Simulation summary

## La2O2Te (I4/mmm), gap: HSE06, wavelength: 193, period: 100, width: 30, height: 150
an index that was given by hand results
remark: with an index that was given by hand
wire-grid polarizer extinction ratio at 193 nm: 62.9 dB
wire-grid polarizer transmittance at 193 nm: 28 %
thin-film refractive index (n) at λ = 193 nm: 2.21
imaginary part of the film's refractive index at 193 nm: 1.18

## RbCuSe4 (No. 19)
r2SCAN+rVV10 results
magnetization M: 0.00 μB per atom

## Sc6AsSe5 (No. 12)
r²SCAN results
volume per atom: 20.5 Å³ per atom

## Ti2CO (No. 166), spin-orbit: if heavy
phonons alone in r2SCAN, at 300 K results
phonon contribution to the electrical resistivity at 300 K: 15.48 micro-ohm cm
electron mean free path λ at 300 K (r2SCAN, with any SOC correction): 6.0 nm

## Sr2AlRhO6 (P63mc)
r²SCAN results
visible light transmittance of a film 200 nm thick: 14 %
LSPR quality factor −ε′/ε″ (λ = 555 nm): 0.00
spectral reflectance at 555 nm: 7 %
polarization-dependent reflectance difference (555 nm): 2 points

## GaMo2ReO8 (No. 8)
r²SCAN results
magnetization M: 0.00 μB per atom

## Ta2Tc5Ge2 (No. 156)
r²SCAN results
modulus of rigidity (G): 120 GPa
Young modulus: 313 GPa

## Ti2Fe2Ir2ZnSi (No. 166)
r²SCAN results
calculated band gap: 0.18 eV

## TeO2 (No. 60)
HSE06+D3 results
calculated band gap: 4.06 eV
observed: TeO2 (P43212): band gap 3.69 eV (powder, 295 K, diffuse reflectance)

## Ti2VTc (No. 225)
r²SCAN results
formation energy: -0.32 eV/atom

## NiPtS2 (No. 98), (112)-oriented surface, no spin
r²SCAN results
surface energy γ: 0.79 J/m2

## Lu3NiC4 (No. 71), spin-orbit: if heavy
the bands' velocities (r2SCAN, with PBEsol's spin-orbit correction) results
plasma frequency (r2SCAN, with any SOC correction): 2.72 eV